First-principles data

Within HSE06, with r2SCAN's spin-orbit correction, InGeTe3 (P-31m) is found to have a calculated energy gap of the cell's light-absorbing material of 0.82 eV.

ScC (I4/mmm) was studied in r2SCAN, where its formation energy per atom equals -0.19 eV atom⁻¹.

Within r2SCAN, NiFe3P2 (Pmc2_1) (remark: the magnetic order is undecided) is found to have a net magnetization of 0.68 μ_B/atom.

Lu4CsF13 (Cm) was studied in r2SCAN0, where its calculated Eg equals 9.70 eV.

Within HSE06, V2HfO6 (Pbcn) is found to have a calculated Eg (direct) of 2.21 eV, a density of 6.84 g/cm3 and an energy above the lowest-energy combination of other phases of 30 meV per atom.

K4P2O6·4H2O (P2_1/c) was studied in r2SCAN+rVV10, where its modulus of rigidity equals 7 GPa and its tensile modulus equals 19 GPa.

MnMg3O4 (I4/mmm) was studied in r2SCAN+U, where its bulk modulus equals 163 GPa.

ZnV3 (Cmmm) was studied in r2SCAN, where its density equals 6.76 g/cm3, its energy above the lowest-energy combination of other phases equals 8 meV per atom, its atomization energy per atom equals 3.91 eV atom⁻¹ and its density of states at the Fermi energy equals 0.89 per eV per atom.

dugganite-type Pb3Mn3TeO14P2 was studied in r2SCAN, where its density equals 5.95 g/cm3, its energy above the lowest-energy combination of other phases equals 55 meV per atom and its atomization energy per atom equals 4.81 eV atom⁻¹. Experiment gives Pb3Mn3TeO14P2 (trigonal) a density of 6.029 g/cm³ (calculated from X-ray cell).

Within r2SCAN, the (131) Ni3Co2Th surface (Cmmm) is found to have a specific surface energy of 2.04 J/m2.

Within r2SCAN, ZnBeSi2P4 (I-42m) is found to have a bulk modulus of 98 GPa.

Within r2SCAN, Co2Lu2Cl (P6_3/mmc) is found to have a formation energy per atom of -0.76 eV atom⁻¹.

cubic germanium(II) selenide was studied in r2SCAN, where its bulk modulus equals 63 GPa. Experimentally, GeSe (Pnma) has a bulk modulus of 37.9 GPa.

Within r2SCAN, Zn3Sr2Si (Fmmm) is found to have a modulus of rigidity of 29 GPa and a tensile modulus of 73 GPa.

KCaCl3 (Pnma) was studied in TASK, where its calculated difference between the minimum direct gap and the fundamental gap with the TASK functional equals 0.00 eV.

Sc2GeSe (I4_1/amd) was studied in r2SCAN, where its V/N equals 20.8 Å³ per atom.